Computed values

Li₂CdSiO₄ (space group C222₁)
functional: DFT-PBE
volume: 12.1 Å³/atom
experiment: Li2CdSiO4 (Pnma): volume 11.11 Å³/atom (diffraction)